| compound | space group | system | theory | result | measured |
|---|---|---|---|---|---|
| Mg₂Be₆Te₃Se₅ | P1 | - | HSE06 with spin-orbit coupling where it matters, averaged at 300 K, over all directions | ⟨m_h*⟩ (HSE06) 0.47 m_e | - |
| Cd6TiO8 | Fm-3m | (311) surface | r2SCAN | surface energy γ 1.15 J m-2 | - |
| Ta₃N₂ | R3̄c | - | r2SCAN | shear modulus G 138 GPa; E-modulus 362 GPa | - |
| LaNiRu | Imma | - | PBEsol | formation energy per atom -0.24 eV atom⁻¹ | - |
| Zr₃In | Pm3̄m | - | r2SCAN | formation energy per atom -0.30 eV atom⁻¹ | - |
| Mo₃Te₄ | R3̄ | (101̄1) surface plane, slab: large | RPBE | adsorption energy of atomic hydrogen at the GGA-RPBE level 0.17 eV; adsorption energy of atomic chlorine at the GGA-RPBE level -0.38 eV; RPBE adsorption energy of H relative to that of Cl 0.56 eV | - |
| La₃GaSe₆ | Cmc2₁ | - | TASK | calculated offset of the lowest direct gap above the band gap from the TASK meta-GGA 0.04 eV | - |
| Zr₇RhInAl | P4/mmm | - | PBEsol | D_calc 7.29 g/cm³; energy relative to competing phases 25 meV atom⁻¹; N(E_F) 0.78 per eV per atom | - |
| LiRh₄In₅ | Cmmm | - | r2SCAN+rVV10 | formation energy per atom -0.48 eV atom⁻¹ | - |
| Pb₁₅Zr₁₆O₄₅(TeO₃) | P1 | - | HSE06 | magnetization M 0.00 Bohr magnetons per atom | - |
| Fe₂GaB₂ | Cmmm | (101) surface plane | r2SCAN | surface energy γ 1.83 J m-2 | - |
| Y4Sb3Te | Pmmm | - | r2SCAN+rVV10 | formation energy per atom -1.49 eV atom⁻¹ | - |
| LaAgSe | P6₃/mmc | - | r2SCAN | magnetization M 0.00 Bohr magnetons per atom | - |
| CsTiNbVW₈Si₂₂N₄₄ | Pm | - | r2SCAN | D_calc 4.82 g/cm³; crystal binding energy relative to isolated atoms 6.18 eV atom⁻¹ | - |
| NaPd₂B₂ | Fddd | - | r2SCAN | D_calc 5.81 g/cm³; energy relative to competing phases 247 meV atom⁻¹; crystal binding energy relative to isolated atoms 4.34 eV atom⁻¹; N(E_F) 0.26 per eV per atom | - |
| LuNi₃ | P4̄m2 | neutral Ni-site vacancy (V_Ni) | r2SCAN | vacancy-induced change in total magnetic moment -0.75 μB | - |
| tetragonal lanthanum oxyfluoride | - | - | r2SCAN | volume 16.1 Å3/atom | volume 16.32 Å³/atom (diffraction) |
| Sc5PS4 | Immm | - | r2SCAN | formation energy per atom -2.06 eV atom⁻¹ | - |
| GaHfOSeS | P3m1 | - | a learned potential, on a structure that the potential relaxed and DFT didn't | equilibrium volume V_0 from ML force field relaxation only (no DFT relaxation) 19.50 Å3/atom; MLFF formation energy E_form of the MLFF-optimised structure without DFT re-optimisation -1.959 eV atom⁻¹; MLP-predicted formation energy with respect to competing phases for a structure relaxed by the MLP only, without DFT 52 meV atom⁻¹ | - |
| CsLaCu₂OI₄ | P2/m | - | PBEsol | magnetization M 0.00 Bohr magnetons per atom | - |
| LiCa₂Mg₁₂Ni₄AlO₂₀ | Cm | - | r2SCAN+U+rVV10 | formation energy per atom -2.66 eV atom⁻¹ | - |
| CaLaAlSi | Amm2 | - | r2SCAN | D_calc 3.61 g/cm³; crystal binding energy relative to isolated atoms 4.14 eV atom⁻¹; N(E_F) 0.426 per eV per atom | - |
| PdPt₂RhSe₄I₂F₂ | P1 | - | rev-vdW-DF2 | magnetization M 0.00 Bohr magnetons per atom | - |
| B2 VRu | Pm3̄m | - | r2SCAN | D_calc 9.38 g/cm³; energy relative to competing phases 16 meV atom⁻¹; crystal binding energy relative to isolated atoms 5.80 eV atom⁻¹; N(E_F) 0.97 per eV per atom | - |